Computed values

## tetragonal AsCrO6Sn in P42nm, #102
r2SCAN+U results
gap slope with pressure: 32.3 meV/GPa
calculated gap slope with log volume: -7.24 eV
calculated least direct gap slope with log volume: -7.56 eV
log moment slope with log volume: 0.15
hydrostatic bulk modulus: 224 GPa

## Sb2O3 in C2/m
r2SCAN+rVV10 results
gap slope with pressure: -85.9 meV/GPa
calculated gap slope with log volume: 1.94 eV
calculated least direct gap slope with log volume: 1.39 eV
hydrostatic bulk modulus: 22.5 GPa
lab value: Sb2O3 (orthorhombic beta (valentinite), Pccn): bulk modulus 40 GPa (powder, 300 K, synchrotron XRD in diamond anvil cell)

## trigonal BiMnO6Sb in P-31c, #163
r2SCAN+U results
gap slope with pressure: -8.7 meV/GPa
calculated gap slope with log volume: 1.30 eV
calculated least direct gap slope with log volume: 1.41 eV
log moment slope with log volume: 0.35
hydrostatic bulk modulus: 149 GPa

## monoclinic Ba2LiN4Re in P21/m, #11
r2SCAN meta-GGA results
gap slope with pressure: 5.8 meV/GPa
calculated gap slope with log volume: -0.37 eV
calculated least direct gap slope with log volume: -0.37 eV
hydrostatic bulk modulus: 62.9 GPa

## monoclinic KNdO3Pd in C2/m, #12
r2SCAN meta-GGA results
remark: 4f levels left out
gap slope with pressure: 5.4 meV/GPa
calculated gap slope with log volume: -0.38 eV
calculated least direct gap slope with log volume: -0.81 eV
hydrostatic bulk modulus: 70.6 GPa

## monoclinic C12H21NO in P21, #4
r2SCAN+rVV10 results
gap slope with pressure: -54.3 meV/GPa
calculated gap slope with log volume: 0.58 eV
calculated least direct gap slope with log volume: -0.33 eV
hydrostatic bulk modulus: 10.8 GPa

## orthorhombic Ga2S2Se in Imm2, #44
r2SCAN meta-GGA results
gap slope with pressure: 46.4 meV/GPa
calculated gap slope with log volume: -1.63 eV
calculated least direct gap slope with log volume: -1.64 eV
hydrostatic bulk modulus: 35.1 GPa

## rhombohedral EuO2Rb in R-3m, #166
r2SCAN meta-GGA results
gap slope with pressure: 2.7 meV/GPa
calculated gap slope with log volume: -0.21 eV
calculated least direct gap slope with log volume: -1.06 eV
log moment slope with log volume: 0.09
hydrostatic bulk modulus: 77.1 GPa

## tetragonal Br4Cs2I2Pd in I4/mmm, #139
r2SCAN+rVV10 results
gap slope with pressure: -175 meV/GPa
calculated gap slope with log volume: 3.24 eV
calculated least direct gap slope with log volume: 2.26 eV
hydrostatic bulk modulus: 18.5 GPa

## orthorhombic AlO4ScZn in Imma, #74
r2SCAN meta-GGA results
gap slope with pressure: 27.2 meV/GPa
calculated gap slope with log volume: -4.92 eV
calculated least direct gap slope with log volume: -4.92 eV
hydrostatic bulk modulus: 181 GPa

## rhombohedral INSr2 in R-3m, #166
r2SCAN+rVV10 results
gap slope with pressure: -34.8 meV/GPa
calculated gap slope with log volume: 1.68 eV
calculated least direct gap slope with log volume: 1.68 eV
hydrostatic bulk modulus: 48.4 GPa

## PdIr2S4 in Pnma
r2SCAN meta-GGA results
gap slope with pressure: 0.6 meV/GPa
calculated gap slope with log volume: -0.09 eV
calculated least direct gap slope with log volume: -0.10 eV
hydrostatic bulk modulus: 135 GPa

## tetragonal CuO in P42/mmc, #131
r2SCAN meta-GGA results
gap slope with pressure: -3.4 meV/GPa
calculated gap slope with log volume: 0.54 eV
calculated least direct gap slope with log volume: 0.00 eV
log moment slope with log volume: 0.09
hydrostatic bulk modulus: 159 GPa

## monoclinic Nd2O11Ti4 in C2/c, #15
r2SCAN meta-GGA results
remark: 4f levels left out
gap slope with pressure: 10.7 meV/GPa
calculated gap slope with log volume: -1.59 eV
hydrostatic bulk modulus: 148 GPa

## orthorhombic InN4PZn2 in Pmn21, #31
r2SCAN meta-GGA results
gap slope with pressure: 31.4 meV/GPa
calculated gap slope with log volume: -5.65 eV
calculated least direct gap slope with log volume: -5.65 eV
hydrostatic bulk modulus: 180 GPa

## monoclinic Cs3F6N3O9Sb2 in C2/c, #15
r2SCAN meta-GGA results
gap slope with pressure: -175 meV/GPa
calculated gap slope with log volume: 2.66 eV
calculated least direct gap slope with log volume: 2.77 eV
hydrostatic bulk modulus: 15.2 GPa